Calculated properties

[PBEsol] CdMgAuSn intermetallic (F-43m): density of states within about 0.2 eV of the Fermi level = 0.470 states/eV per atom, mean Fermi velocity = 10.23 10⁵ m/s
[r2SCAN] CuZrH6 (copper zirconium hydride) (R-3m): density of states within about 0.2 eV of the Fermi level = 0.157 states/eV per atom
[r2SCAN+rVV10] MnCo3 intermetallic (Pm-3m): density of states within about 0.2 eV of the Fermi level = 0.755 states/eV per atom, mean Fermi velocity = 3.239 10⁵ m/s, spin polarisation near the Fermi level = -60.04 %, largest spin moment on one atom = 3.519 μB; vs lab value: Co0.75Mn0.25 (alloy, Fm-3m): ordered moment = 0.6 μB (for Co, average moment)
[rSCAN] IrCoAl2 intermetallic (P4/mmm), uniaxial [110] strain of +2%: density of states within about 0.2 eV of the Fermi level = 0.193 states/eV per atom, mean Fermi velocity = 6.902 10⁵ m/s, spin polarisation near the Fermi level = 35.72 %, largest spin moment on one atom = 0.584 μB